Simulation summary

crystal	symmetry	theory	result	experiment
LaRhGa₃	Cmcm	DFT-r2SCAN	minimum over directions of the r2SCAN phonon-limited resistivity ρ at 300 K 27.14 μΩ-cm; resistivity ratio of the least conductive to the most conductive direction at the r2SCAN level 1.71; Ziman resistivity ρe-ph at T = 77 K (r²SCAN) 6.03 μΩ-cm; phonon-limited temperature coefficient of resistivity α (r2SCAN, 300 K) 0.353 % per K; r2SCAN Drude scattering time τ at 300 K 12.2 fs; r2SCAN plasma frequency 3.48 eV	-
BaGe2	P-3m1	linear response in PBEsol	electron-phonon coupling constant λ 0.18	-
BaSmO(BO3)	P-6m2	DFT-PBEsol	theoretical density 5.90 g/cc	-
Tc₂Os₇C	P6₃/mmc	DFT-r2SCAN	magnetic moment 0.00 μB/atom	-
TlPaO₄	P4̄m2	DFT-PBEsol	enthalpy of formation -2.37 eV/atom	-
YScB₄C₄	P4/m	DFT-r2SCAN	theoretical density 3.86 g/cc; energy relative to the most stable decomposition products 59 meV atom⁻¹; density of states at the Fermi energy 0.18 per eV per atom	-
BaSr₂As₁₄	P2₁/c	r²SCAN+rVV10	enthalpy of formation -0.52 eV/atom	-
TaP₂	C2/m	r²SCAN+rVV10	localized surface plasmon resonance quality factor −ε1/ε2 at 1064 nm 0.00; reflectance at 1064 nm 44 %; daylight transmittance at a film thickness of 10 nm 23 %; polarization-dependent reflectance difference (1064 nm) 7 points	-
Sr(SCN)₂	P4̄m2	DD-r²SCANH with spin-orbit coupling	Eg^dir − Eg (DD-r2SCANH) 0.05 eV	-
ScPO₄	Cmcm	DFT-HSE06	theoretical Eg 5.44 eV	ScPO4 (I41/amd): optical gap = 7.5 eV (powder, exciton peak in VUV luminescence excitation spectrum)
ordered BaSnTe₀.₅S₁.₅	P1	DFT-r2SCAN	magnetic moment 0.00 μB/atom	-
KBeSb	P4/nmm	DFT-HSE06	theoretical smallest valence-to-conduction band separation at the same k-point 0.60 eV; theoretical density 3.66 g/cc; energy relative to the most stable decomposition products 102 meV atom⁻¹	-
K₂NbSbO₆	Fm3̄m	G₀W₀@r²SCAN (with r²SCAN's spin-orbit coupling added)	theoretical direct bandgap Eg,dir (G0W0 with SOC) 4.53 eV; theoretical ΔEg (direct minus fundamental, SOC-corrected G0W0) 0.05 eV	-
Ga₂SnCl₈	C2/m	optB86b-vdW	theoretical density 2.87 g/cc; energy relative to the most stable decomposition products 20 meV atom⁻¹	-
Y₂BiO₂	I4/mmm	r²SCAN+rVV10, from the optical spectrum	free-carrier plasma energy 4.85 eV	-
KPd₂S₃	R3̄m	DFT-r2SCAN	theoretical density 4.21 g/cc; energy relative to the most stable decomposition products -8 meV atom⁻¹; atomisation energy per atom 3.71 eV/atom	-